Computed values

[GGA-PBEsol] barium calcium lead oxide (Ba2CaPbO) (P4/mmm) (remark: doubtful: it includes the strain energy of another functional's geometry): energy of mixing from Ba3PbO and Ca3PbO in the Pm-3m structure = 64.30 meV/atom
[r²SCAN] cubic ReO3 (Pm-3m), V substituting for Re, 1 in 8: density of states within about 0.4 eV of the Fermi level = 0.224 states/eV per atom
[r²SCAN] CdHgTe2 (P3m1), (11-20) surface, 11.5 Å film: ionization potential = 5.38 eV
[LDA] C1 N4 Ti5 (C2/m), neutral titanium vacancy (V_Ti) (next to 6 N), 30-atom simulation cell: density of states within about 0.4 eV of the Fermi level = 0.310 states/eV per atom
[MACE-MPA-0 (machine-learned potential)] intermetallic NiAgCu4 (Cm): volume = 12.8 Å³ per atom
[GGA-PBEsol] C54-titanium disilicide, (001) slab, 8.5 Å thick film: mean distance to the nearest neighbour = 2.499 Å, distance between the film's outermost nuclei = 6.390 Å, shortest distance between two atoms = 2.474 Å
[HSE06] zinc tungstate, (001)-cut slab, with a thickness of about 7 Å: ionization potential = 8.75 eV
[r²SCAN] chalcopyrite AgInS2 (I-42d), neutral Ag vacancy, 32-atom cell, from the pure elements: defect formation energy = 1.32 eV
[GGA-PBEsol] CsCl-type IrAl, gallium replacing aluminum (Ga_Al), 1 in every 16 substituted: substitution energy = 1.11 eV
[r2SCAN+D3(BJ)] 2H-SnS2 (P-3m1), sheet, 4 layers: electron affinity = 5.19 eV [experiment: SnS2 (P-3m1): electron affinity = 4.16 eV (single crystal, 300 K, slight surface contamination, possible band bending, XPS and IPES)]
[GGA-PBEsol] Ga1 In3 P2 Sb2 (Cmm2): energy of formation = -0.11 eV per atom
[PBE+D3(BJ)] HfTaSe4 (P2/m), sheet, 4 layers: work function = 4.83 eV
[vdW-DF-C09] intermetallic Pd3Pt3Ga2 (Fmmm) (remark: doubtful: it includes the strain energy of another functional's geometry): energy of formation = -0.43 eV per atom
[r²SCAN] Bi2 S1 Se2 (Pnma): mean electronic relative permittivity = 12.59, long-wavelength refractive index (mean over directions) = 3.548
[GFN1-xTB (tight binding)] AlIn2Ga3P6 (Cm): volume = 24.0 Å³ per atom
[GGA-PBEsol] La1 Nb1 O8 Si2 (I-4m2), (100) slab, 3.4 Å thick film: mean distance to the nearest neighbour = 1.732 Å, distance between the film's outermost nuclei = 2.610 Å, shortest distance between two atoms = 1.617 Å
[GGA-PBEsol] F6 Mg4 O1 (P4_2/nmc): volume = 10.3 Å³ per atom
[LDA] rock-salt niobium monocarbide (Fm-3m), (001) slab, 11.2 Å thick film: calculated band gap = 0.00 eV [experiment: bulk NbC (Fm-3m): band gap = 0 eV (a metal, no gap)]
[GGA-PBEsol] intermetallic Fe2Co, (010)-cut slab, thickness ≈ 8 Å, indexed as {110} in the underlying cubic cell, Mn substituted for the outermost Fe: mean distance to the nearest neighbour = 2.374 Å, height between the outermost atoms = 6.054 Å, distance from a replaced site to the nearest atom of the rest of the film = 2.380 Å
[GGA-PBEsol] strontium copper antimonide (SrCu2Sb2) (P4/nmm), (100) slab, 9.0 Å thick film: density of states within about 0.2 eV of the Fermi level = 0.410 states/eV per atom
[PBE0@PBE] magnesium zinc oxide (MgZnO2) (Pmn2_1), (100) slab, 8.3 Å thick film: calculated smallest direct gap = 4.633 eV [experiment: MgZnO2 (alloy, P63mc): band gap = 4.5 eV (film)]
[GGA-PBE] dicalcium nitride (R-3m), (11-20) slab, 9.0 Å thick film: mean distance to the nearest neighbour = 2.289 Å, distance between the film's outermost nuclei = 7.148 Å, shortest distance between two atoms = 2.204 Å
[LDA] ZnBi (Pbca): density of states within about 0.4 eV of the Fermi level = 0.141 states/eV per atom
[LDA] zirconium titanium nitride (ZrTi5N6) (C2/m): density of states within about 0.4 eV of the Fermi level = 0.424 states/eV per atom